Simulation summary

* W2Mo3Si3 (space group Ibam), (121) surface: DFT (r2SCAN) work function 4.55 eV
* SrMg2Bi2 (space group P-3m1): r2SCAN+rVV10 density 5.82 g/cm³, energy above competing phases -105 meV/atom, cohesive energy 2.89 eV/atom
* SrZn₂O₃ (space group Cmc2₁): hybrid DFT (HSE06) calculated least direct gap 3.30 eV
* La2Ni3Ga (space group R-3m): DFT (r2SCAN) density 8.25 g/cm³, energy above competing phases 122 meV/atom, cohesive energy 4.43 eV/atom, states at Fermi level 1.00 per eV per atom
* Ba(SCN)Cl (space group P2₁/m): r2SCANh static permittivity 7.0
* sillenite Bi₁₂GaO₂₀: r2SCAN, intrinsic part, bands filled at 300 K spin Hall conductivity in r2SCAN with the spin along its own flow 47 ħ/e S/cm, spin Hall conductivity in r2SCAN 84 ħ/e S/cm
* MgZn₂Se₃ (space group Cmc2₁): a fit to the RPA's screening (on r2SCAN's bands) inverse range of the screening 1.19 Å⁻¹
* (10-14) YVNi₂Sn₂ surface (space group R3m), NSP calculation: DFT (r2SCAN) (remark: may be polar) surface energy 1.58 J/m²
* Rb2S (space group Pnma): vdW-DF-cx volume 34.1 Å³ per atom [lab value: Rb2S (Fm-3m): volume 37.31 Å³/atom (diffraction)]
* (110) ScCoNiSi₃ surface (space group I4/mmm), NSP calculation: DFT (r2SCAN) surface energy 1.96 J/m²
* Y3NiZn3Ge2 (space group P-62m): linear response in PBEsol electron-phonon coupling λ 0.32
* SbO(AsO4) (space group P212121), temperature: 300: Boltzmann equation in PET-MAD, on a structure that the potential relaxed and DFT didn't mean lattice thermal conductivity at 300 K by the Boltzmann equation in a learned potential 6.05 W/(m K), lattice thermal conductivity in its best direction at 300 K by the Boltzmann equation in a learned potential 8.75 W/(m K), lattice thermal conductivity in its worst direction at 300 K by the Boltzmann equation in a learned potential 4.18 W/(m K), ratio of the best direction's lattice thermal conductivity to the worst's at 300 K by the Boltzmann equation in a learned potential 2.09, mean lattice thermal conductivity with one isotope of each element at 300 K by the Boltzmann equation in a learned potential 6.06 W/(m K), mean width of the phonons, as a share of their frequency, at 300 K by the Boltzmann equation in a learned potential 1.34 %